* Hf2ZrN4 [R-3m, #166]: DFT-HSE06 volume per atom 12.0 Å³ per atom
* LiTi6N7 [R-3, #148]: DFT-r2SCAN CIELAB a* − b* 14
* ReGaSi [P4/nmm, #129], temperature: 300, mass of: Ga, mass: 28.0: Boltzmann equation in r2SCAN, with Ga's mass set to 28 κl,avg (300 K, BTE, r2SCAN, mass of one element modified) 17.47 W/(m·K), lattice thermal conductivity along the most conductive direction at 300 K (BTE, r2SCAN, atomic mass of one element changed) 20.31 W/(m·K), r2SCAN BTE phonon thermal conductivity κph in the direction of poorest heat conduction at 300 K, with one element assigned a different mass 11.79 W/(m·K), lattice thermal conductivity anisotropy κ_max/κ_min at 300 K with one element's mass changed (BTE, r2SCAN) 1.72, mean phonon thermal conductivity of the isotopically pure crystal at 300 K from the Boltzmann transport equation in r2SCAN, with the mass of one element altered 17.70 W/(m·K), mean relative phonon linewidth at 300 K (BTE, r2SCAN, one element's mass changed) 0.74 %
* Li6Pd2H7 [Fm-3m, #225]: DFT-PBEsol net spin moment 0.00 μ_B/atom
* HfNb12O29 [I-4m2, #119], wavelength: 633, thickness: 10: DFT-r2SCAN lowest of the three principal plasma energies 0.00 eV, ωp,mid/ωp,max (principal values) 1, energy width ΔE of the transparent range above the lowest plasmon resonance 1.75 eV, reflectance R at λ = 633 nm 9 %, plasmonic quality factor −ε1/ε2 at 633 nm 0.00, CIE L* 36
* SbOF [P212121]: r2SCAN+D4 computed smallest valence-to-conduction band separation at the same k-point 4.11 eV
* HfNbN [P4/mmm, #123]: DFT-PBEsol ρ 11.60 g/cm³, energy relative to the most stable decomposition products 22 meV per atom, DOS at the Fermi level 0.61 per eV per atom
* Ag4Pd4Au2Po4Te7 [R-3m, #166]: r2SCAN+rVV10 net spin moment 0.00 μ_B/atom
* SnGe2Te4 [R-3m, #166]: rev-vdW-DF2 ρ 6.31 g/cm³, energy relative to the most stable decomposition products 33 meV per atom, DOS at the Fermi level 0.65 per eV per atom
* ErMnCo [Imma, #74]: DFT-r2SCAN (remark: 4f moments left out) maximum local moment m_max 3.27 Bohr magnetons, magnetization 0.94 T, magnitude of the spin polarization at the Fermi level 56 %, energy of the lowest non-ferromagnetic order relative to the ferromagnetic state 42 meV per magnetic atom
* Cu2ZnS6 [Pnnm, #58], (103) surface: r2SCAN+rVV10 surface formation energy 0.47 J/m²
* SbTe2 [C2/m, #12]: r2SCAN+rVV10 B0 25 GPa
* MgHg2Te3 [Imm2, #44]: DFT-r2SCAN ρ 6.43 g/cm³, energy relative to the most stable decomposition products 12 meV per atom, atomization energy per atom 2.05 eV per atom
* ZnGa2GeN4 [I-42m, #121]: DFT-HSE06 computed energy band gap 2.99 eV; vs experiment: ZnGa2GeN4 (alloy, P63mc): band gap = 3.02 eV
* WMoTc2 [Fm-3m, #225]: DFT-r2SCAN B0 308 GPa
* Nb3Ag [P4/mmm, #123], (110) surface: r2SCAN+rVV10 work function Φ 4.52 eV
* CaTiGeO5 [C2/c]: HSE06+D3 computed smallest valence-to-conduction band separation at the same k-point 4.62 eV, computed Eg (with SOC) 4.60 eV, ρ 4.24 g/cm³, energy relative to the most stable decomposition products -1 meV per atom
* ZrTe3 [Cmcm, #63], (001) surface: r2SCAN+D4 work function Φ 5.11 eV
* Cs4MgBi2 [Pbca, #61]: DFT-r2SCAN volume per atom 53.7 Å³ per atom
* ZnPt3O7 [R-3, #148]: DFT-r2SCAN net spin moment 0.00 μ_B/atom
* Hf4Be2GeSiTe2 [Pmm2, #25]: r2SCAN+rVV10 modulus of rigidity 92 GPa, elastic modulus (E) 223 GPa
* YZnSi [P63/mmc]: r2SCAN, with independent particles optical constant k of the film at 365 nm 1.98, film refractive index at 365 nm 2.95
* ZnGe5As2 [P-4m2, #115]: DFT-HSE06 computed energy band gap 0.07 eV
* Sc3AlO [Pm-3m, #221]: DFT-r2SCAN formation energy -1.56 eV per atom